DFT-HSE06 run on W3MoS8 (P-6m2) finished: calculated bandgap energy = 1.3 eV [expt.: Mo0.25W0.75S2 (alloy, P63/mmc): band gap = 2.27 eV (1 layer, 300 K, scanning tunnelling spectroscopy)]
the study of a defect in HSE06 (with r²SCAN+rVV10's lattice and size correction) run on Nd3S2Br5 (Pnma, no. 62), Nb at the Nd position (remark: 4f levels left out) finished: HSE06 donor ionization energy = 2.15 eV, HSE06 acceptor ionisation energy of the defect, measured from the top of the valence band = 3.01 eV, HSE06 ionization energy of the deepest defect level, measured from the nearer band edge = 1.75 eV
DFT-r2SCAN run on ThCr2Si2C (P4/mmm), (001) surface finished: surface energy = 1.9 J m⁻²
DFT-r2SCAN run on Sc2O3 (R-3) finished: average volume per atom = 12 Å³/atom [expt.: Sc2O3 (Ia-3): volume = 11.80 Å³/atom (diffraction)]
r²SCAN+rVV10 run on stannite Cu2ZnSiTe4, neutral Cu vacancy finished: change in net magnetic moment per vacancy = 0.00 μB
r²SCAN+U run on Ca3Fe2TiO8 (P21) finished: max. atomic moment = 3.96 μB, net magnetization = 0.00 T, FM stabilisation energy against the most favourable competing order = -103 meV per magnetic atom
DFT-HSE06 run on Ag2HgGeTe4 (I-4, no. 82) finished: calculated bandgap energy = 0.5 eV
r²SCAN+rVV10 run on Ca6Mg2Cd (P42/mnm) finished: formation energy from the elements = -0.1 eV/atom
RPBE run on Sc2CoAgSn2(011) slab (Pmc2_1, no. 26), slab: large finished: OOH adsorption energy (RPBE) = 1.85 eV
DFT-r2SCAN run on GaTi3N2 (P6_3/mmc, no. 194), interstitial H finished: single-atom hydrogen binding energy in the host = -0.25 eV, relaxation volume of one H interstitial = 0.5 Å3, total magnetic moment of the cell with one extra H atom relative to the pristine cell = 0.00 μB
DFT-PBEsol run on Ni3Cu2Al (P-3m1) finished: minimum plasma frequency over all directions = 3.34 eV, maximum directional plasma frequency ω_p,max = 3.45 eV, a-axis plasma energy ħω_p = 3.34 eV, plasma frequency along the b axis = 3.34 eV, unscreened plasma frequency along c = 3.45 eV, √⟨v_F²⟩ = 2.44 10⁵ m/s
DFT-r2SCAN run on InMo3Te3 (P63/m), (10-10) surface finished: meta-GGA (r2SCAN) adsorption energy for *H = 0.48 eV, meta-GGA (r2SCAN) adsorption energy for *N = 1.03 eV, difference in adsorption energies (H minus N) at the r²SCAN level = -0.558 eV
DFT-r2SCAN run on HfTaC2 (R-3m, no. 166), interstitial Cl (remark: with one C atom pushed out of its site) finished: relaxation volume of one Cl interstitial = 23.6 Å3
the study of adsorption in BEEF-vdW (on RPBE's structures) run on Nb2Se(001) slab (C2/m, no. 12) finished: BEEF-vdW ensemble uncertainty in the H adsorption energy = 0.11 eV
DFT-r2SCAN run on Na2LaGe4 (Immm, no. 71) finished: average volume per atom = 24 Å³/atom
G0W0 from r²SCAN run on double perovskite Ca3TeO6 finished: quasi-particle gap from single-shot GW = 6.41 eV